Computed values

Crystal & Symmetry & System & observed & Theory & Remark & Result \\
\hline
rutile VO$_{2}$ & P4$_{2}$/mnm, No. 136 & - & volume = 9.77 Å³/atom (diffraction) & DFT-LDA & - & cell volume per atom 9.3 Å3/atom \\
TiSe$_{2}$ & P$\bar{3}$m1, No. 164 & with the lattice vectors of SnSe$_{2}$ & - & optB88-vdW & doubtful & average DOS within approximately ±0.2 eV of the Fermi level 0.304 states/eV per atom \\
GeSi3O8 & C2 & -1.5% biaxial strain in the (001) plane & - & rigid-ion Morse (force field) & - & cell volume per atom 14.0 Å3/atom \\
GeBi$_{2}$Se$_{2}$Te$_{2}$ & I$\bar{4}$m2, No. 119 & - & - & PET-OMAD-S (machine-learned potential) & - & cell volume per atom 30.2 Å3/atom \\
ordered Hf$_{0.5}$Zr$_{0.5}$O$_{2}$ & P$\bar{4}$m2, No. 115 & - & - & GW (G0W0@PBE) & - & calculated bandgap 5.92 eV \\
W$_{2}$O$_{3}$S$_{3}$ & Cmmm, No. 65 & - & - & DFT (PBEsol) & without LO-TO splitting & highest-frequency Γ mode without LO–TO splitting 731 cm⁻¹ \\
C36 Laves phase NbCo$_{2}$ & - & uniaxially strained by +2.4% along [1$\bar{1}$00] & unstrained NbCo2 (MgCu2 type, Fd-3m): band gap = 0 eV (a metal, no gap) & DFT (PBEsol) & - & calculated bandgap 0.00 eV \\
TeMoO$_{6}$ & - & freestanding sheet & - & DFT (PBEsol) & doubtful & ionization energy 7.87 eV \\
CuO & P4$_{2}$/mmc, No. 131 & - & CuO (tenorite, C2/c): density = 6450 kg/m³, or 6.45 g/cm³ & r2SCAN meta-GGA & - & cell length a 2.899 Å; length of lattice vector c 5.135 Å; mass per unit volume 6.123 g cm⁻³; avg. NN distance r$_{NN}$ 1.936 Å; shortest center-to-vertex distance in the O coordination polyhedron 1.936 Å; longest O–X distance (X = first-shell neighbor) 1.936 Å \\
L10 CoNi & P4/mmm & at 5 GPa & - & SevenNet-0 (machine-learned potential) & - & cell volume per atom 10.5 Å3/atom \\
cubic perovskite PbSnO$_{3}$ & Pm$\bar{3}$m, No. 221 & - & - & DFT (PBE) & without LO-TO splitting & highest-frequency Γ mode without LO–TO splitting 628 cm⁻¹ \\
SnNbMoSe$_{6}$ & P3m1, No. 156 & - & - & DFT-LDA & - & calculated bandgap 0.00 eV \\
InAlGa2N3P & Pm & -3% biaxial strain in the (001) plane, other dimensions held & - & r2SCAN meta-GGA & - & total energy per atom referenced to zero strain 29.56 meV/atom; avg. in-plane stress (+ = tension) -11.79 GPa \\
HfTaTiVSi8 & Cm & +2% uniaxial strain along [010], other dimensions held & - & MACE-MPA-0 (machine-learned potential) & - & total energy per atom referenced to zero strain 4.795 meV/atom; σ (uniaxial, tension positive) 5.111 GPa \\
β-SiC & - & (001) in-plane biaxial strain of -3% & unstrained SiC (3C (zinc blende), F-43m): highest zone-centre phonon = 797.5 cm⁻¹ (292 K, FTIR reflectance) & PBE+D3 & without LO-TO splitting & highest-frequency Γ mode without LO–TO splitting 827 cm⁻¹ \\
Ni$_{2}$B & I4/mcm, No. 140 & (100) in-plane biaxial strain of -2% & - & PET-OMAD-S (machine-learned potential) & - & total energy per atom referenced to zero strain 8.432 meV/atom; avg. in-plane stress (+ = tension) -7.990 GPa \\